Calculated properties

cupric oxide (space group P42/mmc) by MACE-MPA-0 (machine-learned potential) => isotropic shear modulus μ (Hill approximation) 26.76 GPa, Young's modulus (Voigt–Reuss–Hill average) 75.20 GPa, C11 175.9 GPa, C12 72.95 GPa, C13 110.2 GPa, C33 321.6 GPa; vs lab value: CuO (C2/c): shear modulus = 47 GPa (polycrystal, measured elastic data extrapolated to full density), Young's modulus = 125 GPa (polycrystal, measured elastic data extrapolated to full density)
B2 AgLi by r2SCAN => ΔHf -0.16 eV per atom
PdNiCuAg (space group Cm) by PBE => mass density 9.873 g/cc, mean nearest-neighbour distance 2.639 Å, a-axis lattice constant 8.760 Å, unit cell dimension b 2.746 Å, lattice parameter c 4.783 Å, cell angle beta (conventional cell) 100.3 deg
Ni6Pd (space group R-3), shear strain of +2.25% between the [1-100] and [0001] directions by MEAM (force field) => strain energy per atom 1.273 meV per atom, shearing stress 1.578 GPa
NbTiN2 (space group P4/mmm) by PBE => average DOS within approximately ±0.2 eV of the Fermi level 0.485 states/eV per atom, mean carrier speed at the Fermi energy 7.389 10⁵ m/s, relative energy vs. the P2/m polymorph 13.47 meV per atom
Ti2ZrPb3O9 (space group Pmm2), (001) biaxial strain, ε = -1% by r2SCAN => longest O bond length in the first coordination shell 2.111 Å
ScTiO3 (space group P3m1), under 5 GPa pressure by PBE => mean atomic volume 10.5 Å3/atom
ordered AlSe0.5S0.5, 2D slab by PET-MAD-S 1.6 (machine-learned potential) => lowest zone-center optical phonon frequency (negative if imaginary) 75.55 cm-1
CdNi2Tb2 (space group P4/mbm) by PBE => a-axis lattice constant 7.330 Å, lattice parameter c 3.738 Å
B2NP (space group Cmm2), under 3 GPa pressure by GFN1-xTB (tight binding) (remark: without LO-TO splitting) => ω_max(Γ) 1203 cm-1
Sn2LaNaO6 (space group P4/mmm) by PBE => a-axis lattice constant 4.064 Å, lattice parameter c 8.255 Å, mass density 6.032 g/cc, mean nearest-neighbour distance 2.198 Å
AlNiY2O6 (space group R-3) by PBEsol => average DOS within approximately ±0.2 eV of the Fermi level 0.339 states/eV per atom, spin polarization near the Fermi level 100 %, max. atomic spin moment ms 0.740 μ_B
AlN (space group Fm-3m) by r2SCAN (remark: without LO-TO splitting) => ω_max(Γ) 458 cm-1; vs lab value: AlN (F-43m): highest zone-centre phonon = 646 cm⁻¹ (film, infrared spectroscopic ellipsometry)
Nb2CrCN2 (space group Imm2) by LDA => magnetization M 0.27 μB/atom
ordered HgSe0.5Te0.5 (space group P-4m2), using the Cd2SeTe cell parameters by MACE-MPA-0 (machine-learned potential) => lowest zone-center optical phonon frequency (negative if imaginary) 19.19 cm-1
ordered Mg0.5Zn0.5O (space group P-4m2), under 10 GPa pressure by PBEsol => calculated band-gap energy 2.09 eV; vs lab value: Mg0.5Zn0.5O (alloy): band gap = 4.5 eV (film, metastable solid solution)